First-principles data

With r2SCAN, we obtain for the point defect Cl_Te (site 3 of 3) in a sheet of ordered Sb2Se1.5Te1.5 (site fraction 1/6) (remark: doubtful) a work function of 4.41 eV.

With r2SCAN, we obtain for a (110) film of MoNiSi (about 10 Å thick (on the ordered crystal's own axes)) a work function of 4.93 eV.

Calculations on the (010) surface of Fe3Co in Cmmm (7.9 Å film) with PBE yield a work function of 4.11 eV.

With LDA, we obtain for I substituting for Se (site 1 of 3) in a sheet of As2Se3 (16.7% I) (remark: doubtful) a work function of 4.65 eV.

With PBE, we obtain for the (0 1 0) facet of InSn in C2/m (film 8.5 angstroms in thickness) a work function of 3.77 eV.

Calculations on a sheet of C in R-3m (3 layers) with rVV10 (remark: doubtful) yield a work function of 4.34 eV. As measured, C (monolayer graphene, P63/mmc) has a work function of 4.62 eV (monolayer, photoemission low kinetic energy cutoff).

With PBEsol, we obtain for the (10-10) facet of Fe2P-type palladium silicide (film 11.1 angstroms in thickness) a work function of 4.77 eV. In experiments on Pd2Si (P-62m), the work function is 5.1 eV.

Calculations on the (0 1 0) facet of ordered Hf1.5Ti0.5N in Amm2 (film 15.0 angstroms in thickness) with revPBE yield a work function of 2.95 eV.